With hybrid DFT (HSE06), we obtain for a configurationally random alloy of Sr4Hf0.714Ti2.286O10 (I4/mmm, #139) a calculated bandgap energy of 3.58 eV.
With hybrid DFT (HSE06), we obtain for a configurationally random alloy of ZnSixGe1−xN2 (x = 0.375) (Pna2_1, #33) a calculated bandgap energy of 3.90 eV.
Calculations on a random alloy of CaV0.75Sn0.25O3 (Pnma) with hybrid DFT (HSE06) yield a calculated bandgap energy of 2.08 eV.
Calculations on a configurationally random alloy of BxIn1−xP (x = 0.923) (F-43m, #216) with hybrid DFT (HSE06) yield a calculated bandgap energy of 1.79 eV.
Calculations on a configurationally random alloy of GaN1−xAsx (x = 0.036) (F-43m, #216) with hybrid DFT (HSE06) yield a calculated bandgap energy of 2.41 eV.
Calculations on monoclinic Tb2ErTm3 (C2/c, #15) with DFT (r2SCAN) (remark: 4f levels left out) yield a calculated bandgap energy of 0.00 eV.
Calculations on a configurationally random alloy of MgSixGe1−xP2 (x = 0.75) (I-42d, #122) with hybrid DFT (HSE06) yield a calculated bandgap energy of 2.01 eV.
When Cd0.25Zn0.75S (alloy, P63mc) is measured, the band gap is 3.2 eV (film, optical absorption). With hybrid DFT (HSE06), we obtain for a configurationally random alloy of CdxZn1−xS (x = 0.25) (P6_3mc, #186) a calculated bandgap energy of 3.04 eV.
With hybrid DFT (HSE06), we obtain for a configurationally random alloy of CuAlxIn1−xSe2 (x = 0.5) (I-42d, #122) a calculated bandgap energy of 1.38 eV.
With hybrid DFT (HSE06), we obtain for a configurationally random alloy of HgTe1−xSx (x = 0.629) (F-43m, #216) a calculated bandgap energy of 0.13 eV.
Calculations on a configurationally random alloy of (GaxSc1−x)2O3 (x = 0.625) (C2/m, #12) with hybrid DFT (HSE06) yield a calculated bandgap energy of 4.83 eV.
In experiments on BaNb2O6 (C2221), the band gap is 3.84 eV (powder, diffuse reflectance). Calculations on BaNb2O6 (C2221) with DFT (r2SCAN) yield a calculated bandgap energy of 3.45 eV.
Calculations on a configurationally random alloy of LuGdO3 (Ia-3, #206) with hybrid DFT (HSE06) yield a calculated bandgap energy of 5.18 eV.
In the lab, BaCo2As2 (I4/mmm) shows a band gap of 0 eV (a metal, no gap). Calculations on ThCr2Si2-type BaCo2As2 (I4/mmm, #139) with DFT (r2SCAN) yield a calculated bandgap energy of 0.00 eV.
With hybrid DFT (HSE06), we obtain for a configurationally random alloy of Gd2MoTiO7 (I4_1/a, #88) a calculated bandgap energy of 1.45 eV.
Calculations on a random alloy of BaZr0.619Ti0.381O3 (Pm-3m) with hybrid DFT (HSE06) yield a calculated bandgap energy of 4.15 eV.
Calculations on a configurationally random alloy of ZnSe1−xSx (x = 0.364) (F-43m, #216) with hybrid DFT (HSE06) yield a calculated bandgap energy of 2.69 eV.
With DFT (r2SCAN), we obtain for Sc3AlN2 (P63/mmc) a calculated bandgap energy of 0.00 eV.
Calculations on a configurationally random alloy of (TaxNb1−x)2O5 (x = 0.375) (C2/c, #15) with hybrid DFT (HSE06) yield a calculated bandgap energy of 4.25 eV.
Experimentally, CuScO2 (phase not stated) has a band gap of 3.5 eV. With DFT (r2SCAN), we obtain for 2H-copper scandium oxide a calculated bandgap energy of 2.57 eV.
In the lab, LaRu4P12 (Im-3) shows a band gap of 0 eV (filled skutterudite, a metal, no gap). Calculations on cubic LaRu4P12 (Im-3, #204) with DFT (r2SCAN) yield a calculated bandgap energy of 0.00 eV.
With hybrid DFT (HSE06), we obtain for a random alloy of Nb1.25Mo0.75O5 (C2/c) a calculated bandgap energy of 0.92 eV.
With hybrid DFT (HSE06), we obtain for a configurationally random alloy of VxSn1−xO2 (x = 0.875) (Pmma, #51) (remark: The cell didn't keep the structure that is given, since the atoms of one kind of site moved 0.20 Å together, so its values are those of a distorted form) a calculated bandgap energy of 2.04 eV.
With r2SCAN+rVV10, we obtain for orthorhombic LuScS2Cl2 (Pmm2, #25) a calculated bandgap energy of 2.44 eV.